First-principles data

InScK$_2$O$_4$ in P$\bar{3}$m1, no. 164, 1:1 superlattice by SevenNet-0 (machine-learned potential) => Debye temperature derived from elastic moduli 449.4 K
ordered RbSr$_{0.5}$Ca$_{0.5}$As$_{0.5}$P$_{0.5}$ in Pmm2, no. 25, 1:1 superlattice by PET-OMat-S (machine-learned potential) => Debye temperature derived from elastic moduli 172.8 K
AlScAg$_2$O$_4$ in P2/m, no. 10, 1:1 superlattice by PBEsol => Debye temperature derived from elastic moduli 420.9 K
HfZrGe2 in Pmc21, 2 + 2 superlattice by SevenNet-l3i5 (machine-learned potential) => Debye temperature derived from elastic moduli 274.4 K
ordered VCuAl$_{0.5}$In$_{0.5}$ in P4mm, no. 99, 1:1 superlattice by PET-OMat-S (machine-learned potential) => Debye temperature derived from elastic moduli 398.5 K
C54 TiSi2 in Fddd by r²SCAN => Debye temperature derived from elastic moduli 742.5 K [measured: Debye temperature = 727 K (single crystal, from elastic constants, Hill average of Nakamura's measured single-crystal elastic constants)]
NiCoPt$_2$Pd$_2$ in P4mm, no. 99, 1:1 superlattice by EAM (force field) => Debye temperature derived from elastic moduli 290.9 K
marcasite-type osmium dinitride by HSE06 => Debye temperature derived from elastic moduli 705.4 K